Computed values

With optB88-vdW, we obtain for the rock-salt potassium hydride (0 0 1) surface (slab thickness = 5.6 Å) (remark: doubtful) a computed E$_{gap}$ of 3.89 eV.
With DFT (PBE), we obtain for the hexagonal caesium magnesium chloride (11-20) surface (space group P6$_3$/mmc, No. 194) (slab thickness = 11.2 Å) a surface energy per unit area of 0.14 J/m^2.
Calculations on Li2Zn2SbP (space group P-4m2) with PET-MAD-S 1.6 (machine-learned potential) yield a bulk modulus B of 53 GPa.
Calculations on neutral interstitial carbon in CoTe$_2$ (cobalt ditelluride) (space group Pnnm, No. 58) (24-atom supercell) with DFT (PBEsol) yield a maximum atomic displacement in the host lattice of 0.294 angstrom.
Calculations on PVO$_4$ (space group I-4, No. 82) with WC yield a magnetization M of 0.33 μB per atom.
With r2SCAN+SOC, we obtain for the Re$_2$MoTi (1 1 0) surface (space group Fm-3m, No. 225) (slab thickness = 8.8 Å) (remark: doubtful: it includes the strain energy of another functional's geometry) a surface energy per unit area of 3.25 J/m^2.
With DFT (PBE), we obtain for the CuNi (1 1 0) surface (space group C2/m, No. 12) (slab thickness = 7.2 Å) a magnetization M of 0.22 μB per atom.
With MACE-MPA-0 (machine-learned potential), we obtain for a neutral vacant niobium site in MoNb (space group Cmmm, No. 65) (in the molybdenum-rich limit, using a cell of 32 atoms) a defect formation enthalpy ΔH$_f$ of 3.14 eV.
With DFT (r2SCAN), we obtain for a neutral vacant carbon site (next to 1 Nb and 5 Ta) in Nb$_2$Ta$_3$TiC$_3$ (space group Cm, No. 8) (27-atom simulation cell, with respect to the elemental phases) a defect formation enthalpy ΔH$_f$ of 3.07 eV.
With DFT-LDA, we obtain for bismuth at the selenium position (next to 1 Sn and 2 Ti) in a sheet of SnTiSe$_4$ (Bi doping level: 12.5%) a D(E) averaged from about 0.4 eV below to about 0.4 eV above E$_F$ of 0.291 states/eV per atom.
With DFT (PBE), we obtain for TiHfSi$_4$ (space group F222, No. 22) a D(E) averaged from about 0.4 eV below to about 0.4 eV above E$_F$ of 0.333 states/eV per atom.
With DFT (PBEsol), we obtain for a neutral vacant tin site in SnSiO$_4$ (space group Cmmm, No. 65) (+1.5% biaxial strain in the (001) plane ({001} in the parent tetragonal cell), 24-atom supercell, referenced to the pure elements) (remark: doubtful) a defect formation enthalpy ΔH$_f$ of 9.09 eV.
Calculations on the AlCu$_2$Ni (11-20) surface (space group P3m1, No. 156) (slab thickness = 5.3 Å) with DFT (PBE) yield a surface energy per unit area of 1.45 J/m^2.
With DFT (PBE), we obtain for the neutral oxygen self-interstitial in MnGeO$_3$ (manganese metagermanate) (space group R3c, No. 161) (40-atom supercell) a maximum atomic displacement in the host lattice of 0.583 angstrom.
Calculations on TiHf$_2$C$_3$ (space group Cmmm, No. 65) with DFT (PBE) yield a D(E) averaged from about 0.4 eV below to about 0.4 eV above E$_F$ of 0.141 states/eV per atom.
Calculations on the rock-salt strontium monoxide (0 0 1) surface (slab thickness = 7.8 Å) with DFT (PBE) yield an EA of 1.26 eV. As measured, SrO (Fm-3m) has an electron affinity of 1 eV.
With DFT (r2SCAN), we obtain for the (11-20) surface of KCrS2 (space group R-3m) (5.4 Å film) a nearest-neighbor distance averaged over all atoms of 2.503 angstrom, a vertical distance between the film's topmost and bottommost nuclei of 4.759 angstrom and a minimum nearest-neighbour distance of 2.240 angstrom.
With PBE+D3(BJ), we obtain for a two-dimensional crystal of WSSe (space group Imm2, No. 44) (layer number N = 1) an electron effective mass of 0.43 mₑ.
Calculations on KCs$_3$F$_4$ (space group Pm-3m, No. 221) with DFT (PBEsol) (remark: doubtful: the cell and its end members may not have kept one structure) yield a ΔH$_{mix}$ relative to CsF (Fm-3m) and KF (Fm-3m) of 32.75 meV atom⁻¹.
With PET-OMat-S (machine-learned potential), we obtain for a neutral Nb-on-Sb antisite in Nb3Sb (space group P42/mmc) (under -2.4% of biaxial strain in the (001) plane, 32-atom cell, Nb-rich) a defect formation enthalpy ΔH$_f$ of 0.36 eV.
With SevenNet-0 (machine-learned potential), we obtain for V$_3$HfSi$_4$Ge$_4$ (space group C222, No. 21) a formation energy per atom of -0.33 eV atom⁻¹.
With MACE-MPA-0 (machine-learned potential), we obtain for CoVSi (space group F-43m, No. 216) a bulk modulus B of 193 GPa.
Calculations on the SnMn$_3$ (0001) surface (space group P6$_3$/mmc, No. 194) (slab thickness = 8.6 Å) with DFT (PBE) yield an E$_{vac}$ − E$_F$ of 4.39 eV.
With DFT (PBEsol), we obtain for the (010) surface of SiO2 (space group Pna21) (14.3 Å film) an EA of 4.31 eV. In experiments on SiO2 (phase not stated), the electron affinity is 0.9 eV.
Calculations on the TiZrN$_2$ (1 0 0) surface (space group Pmmn, No. 59) (slab thickness = 7.7 Å) with revPBE yield a D(E) averaged from about 0.2 eV below to about 0.2 eV above E$_F$ of 0.415 states/eV per atom.
With DFT (r2SCAN), we obtain for Ti$_2$HfN$_3$ (space group P-3m1, No. 164) (remark: doubtful: it includes the strain energy of another functional's geometry) a formation energy per atom of -1.96 eV atom⁻¹.
Calculations on the (110) surface of FeSbO4 (space group I41md) (7.1 Å film) with DFT (PBE) yield an EA of 6.02 eV.
With SevenNet-0 (machine-learned potential), we obtain for Al$_6$NiCoRu$_4$ (space group Cmmm, No. 65) a bulk modulus B of 169 GPa.
Calculations on a neutral Cd vacancy in CdTiO3 (space group Imma) (40-atom cell) with DFT (PBEsol) (remark: doubtful: the moment doesn't fit the electron count, so bands are partly filled on this k-mesh) yield a net spin magnetic moment per cell of 1.574 Bohr magnetons and a maximum local spin moment of 0.088 Bohr magnetons.
With DFT (PBEsol), we obtain for Ca$_3$GeO (space group Imma, No. 74) a V/N of 20.5 Å^3/atom. Measurements on Ca3GeO (Pm-3m) find a volume of 21.14 Å³/atom (diffraction).
Calculations on SnCuAg$_2$ (space group Pmmn, No. 59) with PET-MAD-S 1.6 (machine-learned potential) (remark: without LO-TO splitting) yield a highest phonon wavenumber at q = 0 (without LO–TO splitting) of 169 cm⁻¹.
With PBE+D3(BJ), we obtain for WNbS$_3$Se (space group C2/m, No. 12) a mean interlayer spacing ⟨d⟩ of 6.084 angstrom.